Ru2Al2Si (I4mm) by r²SCAN → volume 13.2 Å³/atom
Ba2La2Zn13 (R-3m) by r²SCAN+rVV10 → bulk modulus K 54 GPa
Ca2O(SO4) (P21/c) by r²SCANh → magnetization M 0.00 μB per atom
elpasolite Cs2NaScF6 (Fm-3m) by r²SCAN → volume 17.1 Å³/atom
Re3B4 (P-3m1) by r²SCAN → volume 9.9 Å³/atom
Zr2OsIrSb2 (P-4m2) by r²SCAN → volume 21.2 Å³/atom
(20-3) FePd6 surface (C2/m) by r²SCAN → work function 4.84 eV
LiAlSnSiN4 (I-4), hydrogen interstitial (H_i) by r²SCAN (remark: may include the filling of a band) → binding energy of a single interstitial H atom -1.94 eV
(411) Zr4MoGe3 surface (I4/mcm) by LDA → γ_surf 2.12 J m-2
Ca2Hf3C3O2 (I4/mmm) by r²SCAN → density ρ 8.74 g/cc, ΔE vs. competing phases 109 meV per atom, cohesive energy per atom 7.01 eV per atom, electronic density of states at the Fermi level N(E_F) 0.08 per eV per atom
Li4ZnN2 (R-3m) by r²SCAN → bulk modulus K 70 GPa
Pb2TiOF6 (C2/m) by r²SCAN → volume 14.7 Å³/atom
CsScTe2 (R-3m) by r²SCAN+rVV10 → shear modulus G 20 GPa, elastic modulus 50 GPa
β′-diarsenic tritelluride by r²SCAN+rVV10 → density ρ 6.18 g/cc, ΔE vs. competing phases 16 meV per atom, cohesive energy per atom 2.72 eV per atom; vs experimental value: As2Te3 (C2/m): density 6 g/cm³ (300 K), cohesive energy 2.64 eV per atom (heats of formation)
Pb2Hf4O11 (P-1) by r²SCAN → bulk modulus K 110 GPa
(001) Hf2Ta4Os2Rh5Sb5Te2 surface (C2) by r²SCAN (remark: may be polar) → γ_surf 1.37 J m-2
cubic perovskite lead(II) titanate by r²SCAN+rVV10 → volume 12.1 Å³/atom; vs experimental value: PbTiO3 (P4mm): volume 12.63 Å³/atom (diffraction)
Li13W15N28 (P-3) by r²SCAN → shear modulus G 117 GPa, elastic modulus 295 GPa
Ga4As2O9 (Pmc21) by r²SCAN → magnetization M 0.00 μB per atom
Co3Ni4ZnGa4 (Pmma) by r²SCAN → density ρ 8.91 g/cc, ΔE vs. competing phases 40 meV per atom, cohesive energy per atom 4.06 eV per atom, electronic density of states at the Fermi level N(E_F) 0.60 per eV per atom
ordered W0.5Mo0.5O3 (P21/m) by r²SCAN+rVV10 → bulk modulus K 79 GPa
Al7Te8I3Cl2 (P1) by r²SCAN+D4 → ΔE_f -0.74 eV per atom
Y5Zr3N8 (R-3m) by r²SCAN → shear modulus G 150 GPa, elastic modulus 361 GPa
Hf18Si19 (P-4m2) by r²SCAN → magnetization M 0.00 μB per atom
Sr29La2O32 (Cmmm) by r²SCAN, harmonic → minimum optical phonon frequency at q = 0 (r2SCAN, imaginary given as negative) 82 cm⁻¹, maximum Γ-point phonon frequency ω_max (r²SCAN, no non-analytic term correction) 487 cm⁻¹, DFT (r2SCAN) frequency of the lowest-lying period-doubling lattice mode (imaginary taken as negative) 48 cm⁻¹, phonon ω_min (r2SCAN, negative if imaginary, else 0) 0 cm⁻¹, highest phonon frequency calculated with r2SCAN 488 cm⁻¹, average phonon frequency ⟨ω⟩ calculated with r2SCAN 224 cm⁻¹
Zr5Si3N (P63/mcm) by r²SCAN → shear modulus G 109 GPa, elastic modulus 265 GPa
(101) Ag4PbMg13In2Te20 surface (I-4) by r²SCAN+rVV10 (remark: may be polar) → γ_surf 0.52 J m-2
Cd7PdCl12F6 (P312) by HSE06+D3 → computed bandgap energy 2.96 eV
Ni5O6 (C2/m) by HSE → volume 9.6 Å³/atom
HfNb2C3 (Immm) by r²SCAN → density ρ 9.54 g/cc, ΔE vs. competing phases 3 meV per atom, cohesive energy per atom 7.81 eV per atom, electronic density of states at the Fermi level N(E_F) 0.29 per eV per atom
PbGe51 (R3), (13-41) surface by r²SCAN (remark: may be polar) → γ_surf 1.12 J m-2
NaAlGe (P4/nmm) by r²SCAN+rVV10 → magnetization M 0.00 μB per atom